{"compound": "TaVH", "space_group": "Cm", "system": "-2% biaxial strain in the (001) plane", "method": "optB88-vdW", "D(E) averaged from about 0.2 eV below to about 0.2 eV above EF [states/eV per atom]": 0.628, "⟨vF⟩ [10⁵ m/s]": 4.306, "energy difference ΔE with respect to the unstrained lattice [meV/atom]": 5.615, "mean in-plane stress (negative in compression) [GPa]": -4.472}
{"compound": "CoFe", "space_group": "Pm-3m", "method": "LAK", "D(E) averaged from about 0.2 eV below to about 0.2 eV above EF [states/eV per atom]": 0.269, "⟨vF⟩ [10⁵ m/s]": 7.148, "degree of spin polarisation around EF [%]": -1.68, "largest atomic spin magnetic moment [μB]": 3.147, "experiment": "ordered moment = 3 μB (B2, for Fe, ordered alloy, approximate value, polarised neutron diffraction)"}
{"compound": "ferrite (elemental iron)", "method": "PBEsol", "D(E) averaged from about 0.2 eV below to about 0.2 eV above EF [states/eV per atom]": 0.915, "⟨vF⟩ [10⁵ m/s]": 4.155, "degree of spin polarisation around EF [%]": 47.52, "largest atomic spin magnetic moment [μB]": 2.130, "experiment": "ordered moment = 2.175 μB (α, for Fe, 300 K, spin moment)"}
{"compound": "ZrTiInN", "space_group": "P6̄m2", "method": "PBE", "D(E) averaged from about 0.2 eV below to about 0.2 eV above EF [states/eV per atom]": 0.515}
{"compound": "Hf₄TiCN₄", "space_group": "R3m", "method": "PBE", "D(E) averaged from about 0.2 eV below to about 0.2 eV above EF [states/eV per atom]": 0.329}
{"compound": "NbNiSi₄", "space_group": "F222", "method": "PBEsol", "D(E) averaged from about 0.2 eV below to about 0.2 eV above EF [states/eV per atom]": 0.710}
{"compound": "Cu", "space_group": "Fm-3m", "method": "PBEsol", "D(E) averaged from about 0.2 eV below to about 0.2 eV above EF [states/eV per atom]": 0.298, "⟨vF⟩ [10⁵ m/s]": 10.93, "Hill shear modulus [GPa]": 58.21, "Hill-averaged Young's modulus [GPa]": 156.2, "second-order elastic constant C11 [GPa]": 203.8, "second-order elastic constant C12 [GPa]": 144.4, "experiment": "shear modulus = 44.1 GPa (fcc, polycrystal, annealed bar), Young's modulus = 130 GPa (soft), C11 = 168.4 GPa (single crystal, 300 K), C12 = 123 GPa (fcc, single crystal, 298 K)"}
{"compound": "CoVSe₄", "space_group": "Cmmm", "system": "at 7.5 GPa", "method": "AM05", "D(E) averaged from about 0.2 eV below to about 0.2 eV above EF [states/eV per atom]": 0.735}
{"compound": "Pb2BiTaO6", "space_group": "P4/mmm", "method": "r2SCAN", "D(E) averaged from about 0.2 eV below to about 0.2 eV above EF [states/eV per atom]": 0.153}
{"compound": "HfNbO4", "space_group": "P-4m2", "system": "+2% uniaxial strain along [001], other dimensions held", "method": "PBEsol", "D(E) averaged from about 0.2 eV below to about 0.2 eV above EF [states/eV per atom]": 0.652, "energy difference ΔE with respect to the unstrained lattice [meV/atom]": 3.461, "σ (uniaxial, tension positive) [GPa]": 5.741}
{"compound": "ordered Ga₀.₅Al₀.₅Ni", "space_group": "Fm3̄m", "method": "r2SCAN", "D(E) averaged from about 0.2 eV below to about 0.2 eV above EF [states/eV per atom]": 0.407, "⟨vF⟩ [10⁵ m/s]": 7.420, "Hill shear modulus [GPa]": 64.51, "Hill-averaged Young's modulus [GPa]": 172.7, "second-order elastic constant C11 [GPa]": 210.7, "second-order elastic constant C12 [GPa]": 161.7}
{"compound": "WReS₂Se₂", "space_group": "P6̄m2", "system": "+0.75% biaxial strain in the (0001) plane", "method": "r2SCAN+rVV10", "D(E) averaged from about 0.2 eV below to about 0.2 eV above EF [states/eV per atom]": 0.486, "energy difference ΔE with respect to the unstrained lattice [meV/atom]": 1.157, "mean in-plane stress (negative in compression) [GPa]": 1.277}